Calculated properties

Q: What does SevenNet-l3i5 (machine-learned potential) give for intermetallic TaMo2 in Cmmm, no. 65?
A: The cell volume per atom is 17 A^3/atom.

Q: What does PBEsol+SOC give for intermetallic FeCoSn in P63/mmc, no. 194?
A: The net spin moment is 1.0 μB per atom.
In experiments on FeCoSn (P63/mmc), the saturation moment per atom is 0.8567 μB (polycrystal, 5 K, SQUID magnetometry).